Computed values

According to r²SCAN+D3(BJ)-ATM, Ca2SnSiO6 in C2/m has a CBM effective mass of 0.43 m_0. According to PET-OMAD-S (machine-learned potential), Cu5PdY6 in Cmmm has an enthalpy of formation of -0.34 eV atom⁻¹. At the hybrid DFT (HSE06) level, Ga3InPSb3 in Amm2 shows a theoretical largest energy gap near the Fermi level of 0.594 eV and a theoretical gap between the highest occupied and lowest unoccupied levels of 0.594 eV. According to DFT (r2SCAN), CaPbS2Sn2Te2 in Imma (remark: doubtful: the cell and its end members may not have kept one structure) has a mixing enthalpy with respect to Imma CaPbSn2Te4 and Imma CaPbSn2S4 of 92.02 meV per atom. According to DFT-PBEsol, the (110) AuFe2Pd3 surface in P4/mmm (7.7 Å thick film) has a surface energy σ of 1.90 J/m². At the MACE-MPA-0 (machine-learned potential) level, Mg4La3 in I4/mmm (remark: without LO-TO splitting) shows an ω_max(Γ) of 199 1/cm. At the DFT (r2SCAN) level, nickel substituting for platinum (Ni_Pt) (4-fold site) in CuGe4Pt3Y2 in C222 (on 1 of 9 sublattice sites) shows a ΔE_sub of 0.70 eV. At the hybrid DFT (HSE06) level, the (110) surface of Ge2Si3 in C2/c (4.7 Å film, hydrogen-capped) shows a film thickness t between the outermost non-hydrogen atom centers of 4.038 Å and a minimum pair distance r_min (H atoms omitted) of 2.334 Å. At the BEEF-vdW level, Cu2HgSnS4 in I-42m (remark: doubtful: it includes the strain energy of another functional's geometry) shows an enthalpy of formation of -0.30 eV atom⁻¹. At the WC level, sodium substituting for gallium (Na_Ga) (site 2 of 2) in hexagonal digallium trisulfide (on 1 of 12 sublattice sites) (remark: doubtful: it includes the strain energy of another functional's geometry) shows a ΔE_sub of 0.41 eV. At the SOGGA level, CuAgSi4P6 in Cm shows a Hill-averaged shear modulus GH of 46.51 GPa, a modulus of elasticity (Hill average) of 121.3 GPa, a highest Γ-point phonon frequency of the simulation cell of 527.7 1/cm, a mixing enthalpy with respect to Imm2 CuSi2P3 and Imm2 AgSi2P3 of 6.734 meV per atom, a Poisson's ratio (Voigt–Reuss–Hill average) of 0.304 and a longitudinal wave speed cL in a polycrystal of 6.801 km s⁻¹. According to r²SCAN+SOC, silicon substituting for aluminum (Si_Al) in AlRhRuTi in F-43m (on 1 of 8 sublattice sites) has an electronic density of states near the Fermi level (within about 0.4 eV) of 0.350 states/eV per atom. According to HSE12, Pd substituting for Al in fluorite-type PtAl2 in Fm-3m (1 in 16) has an electronic density of states near the Fermi level (within about 0.4 eV) of 0.322 states/eV per atom. According to DFT (r2SCAN), CaO5V2 in P21/m has a max. atomic spin moment ms of 0.695 μB. At the DFT (r2SCAN) level, tungsten substituting for scandium (W_Sc) in ScTeZr in P4/nmm (on 1 of 8 sublattice sites) shows an electronic density of states near the Fermi level (within about 0.4 eV) of 0.680 states/eV per atom. At the DSH level, gold substituting for magnesium (Au_Mg) in ordered Mg0.5Cd0.5S in P-4m2 (on 1 of 8 sublattice sites) (remark: doubtful) shows a theoretical largest energy gap near the Fermi level of 1.743 eV. At the N12 level, Ag2SrTe2 in P-3m1 shows a directional harmonic mean hole mass ⟨1/mh*⟩⁻¹ of 0.194 m_0. According to PET-OMat-S (machine-learned potential), the (11-20) surface of InAlPSb in R3m (4.2 Å film) has a surface energy σ of 0.28 J/m². At the WC level, Mg5Sc3 in I4/mmm shows an electronic density of states near the Fermi level (within about 0.2 eV) of 0.925 states/eV per atom. At the PET-MAD-S 1.6 (machine-learned potential) level, the (100) AgGa2Rh2 surface in P4/mbm (10.6 Å thick film) shows a surface energy σ of 1.86 J/m². According to mBEEF, the (101) surface of RaFAt in P4/nmm (8.3 Å film) has an E_vac − E_CBM of 1.47 eV. At the r²SCAN+D3(BJ)-ATM level, bismuth substituting for silver (Bi_Ag) in tetragonal silver gallium disulfide (dopant: Bi, 25%) (remark: doubtful: the moment doesn't fit the electron count, so bands are partly filled on this k-mesh) shows a theoretical largest energy gap near the Fermi level of 0.833 eV and a theoretical gap between the highest occupied and lowest unoccupied levels of 0.000 eV. When undoped AgGaS2 (I-42d) is measured, the band gap is 2.67 eV (powder, UV-visible diffuse reflectance). At the DFT (r2SCAN) level, the (100) Au5BiS4 surface in P-1 (8.1 Å thick film) shows a surface energy σ of 0.19 J/m². At the hybrid DFT (HSE06) level, the (101) FeSn4 surface in P4/mcc (6.4 Å thick film) (remark: doubtful) shows an E_vac − EF of 4.18 eV.